Calculated properties

Q: What does r2SCAN meta-GGA give for Sc3RuIr2In3 (space group P-62m)?
A: The atomic volume is 18.7 A^3/atom.

Q: What does PET-OMat-S (machine-learned potential) give for rhombohedral KReBr6 (space group #148)?
A: The atomic volume is 36.0 A^3/atom.

Q: What does HSE06 hybrid DFT give for hexagonal Lu3O (space group #193) (+0.8% (10-10) biaxial strain)?
A: The atomic volume is 22.3 A^3/atom.

Task: estimate the HSE06+D3 result for monoclinic Hf2TeOH2Br2 (space group #6).
Answer: atomic volume 19.3 A^3/atom

Q: What does HSE06 hybrid DFT give for orthorhombic dicalcium cuprate (Ca2CuO3) (space group #71) (P = 15 GPa)?
A: The atomic volume is 11.2 A^3/atom.
In experiments on Ca2CuO3 (Immm) at ambient pressure, the volume is 12.56 Å³/atom (diffraction).

Q: What does PET-OMat-S (machine-learned potential) give for tetragonal Mn4ZrFe5 (space group #123) (P = 6 GPa)?
A: The atomic volume is 11.7 A^3/atom.

Task: estimate the r2SCAN meta-GGA result for hexagonal Y3RuSn3Ge2 (space group #189) (uniaxial strain ε = +0.75% along [1-100]).
Answer: atomic volume 22.3 A^3/atom

Task: estimate the HSE06 hybrid DFT result for Mo4AlGeC2 (space group P-6m2) (+2.4% biaxial strain in the (10-10) plane).
Answer: atomic volume 13.5 A^3/atom

Task: estimate the DFT-LDA result for trigonal diiron silicide (Fe2Si) (space group #164) (magnetic ordering: ferromagnetic).
Answer: atomic volume 10.1 A^3/atom

Q: What does DFT (PBEsol) give for cubic neptunium antimonide (NpSb) (space group #225)?
A: The atomic volume is 28.6 A^3/atom.
In the lab, it shows a volume of 30.58 Å³/atom (diffraction).

Task: estimate the PET-OMat-S (machine-learned potential) result for orthorhombic Ba2Sc2O5 (space group #55).
Answer: atomic volume 16.1 A^3/atom

Task: estimate the r2SCAN+D3(BJ) result for tetragonal MoCu2 (space group #139).
Answer: atomic volume 12.6 A^3/atom

Task: estimate the r2SCAN meta-GGA result for monoclinic Zr2W2N3 (space group #12) (uniaxial strain ε = -1.6% along [100]).
Answer: atomic volume 12.3 A^3/atom

Task: estimate the PBEsol+D3(BJ) result for cubic tin disulfide (SnS2) (space group #227) (P = 2 GPa).
Answer: atomic volume 21.5 A^3/atom

Task: estimate the WC result for antiperovskite Sr3SnO.
Answer: atomic volume 26.4 A^3/atom

Task: estimate the DFT (PBEsol) result for trigonal Sc2MnRu3 (space group #164).
Answer: atomic volume 14.7 A^3/atom

Q: What does GFN1-xTB (tight binding) give for Pb5Se4Te (space group P-6m2)?
A: The atomic volume is 33.7 A^3/atom.

Task: estimate the HSE06 hybrid DFT result for cubic TaCu3 (space group #225).
Answer: atomic volume 13.2 A^3/atom

Task: estimate the DFT (PBEsol) result for orthorhombic Ba4BiI5 (space group #71).
Answer: atomic volume 47.1 A^3/atom

Task: estimate the HSE06 hybrid DFT result for Li3NbS2Se2 (space group Cc).
Answer: atomic volume 29.4 A^3/atom

Q: What does DFT (PBEsol) give for monoclinic In3PAs2 (space group #6) (Pm-ordered, unlike-pair fraction 50%)?
A: The atomic volume is 27.3 A^3/atom.

Q: What does r2SCAN meta-GGA give for Hg3Be2Se4Te (space group R3m)?
A: The atomic volume is 25.5 A^3/atom.

Q: What does HSE06+D3 give for cubic neon (Ne) (space group #229) (+3% (001) biaxial strain) (remark: doubtful: two programs disagree under rVV10)?
A: The atomic volume is 18.1 A^3/atom.

Task: estimate the DFT (PBEsol) result for tetragonal NbSbO5 (space group #129).
Answer: atomic volume 14.1 A^3/atom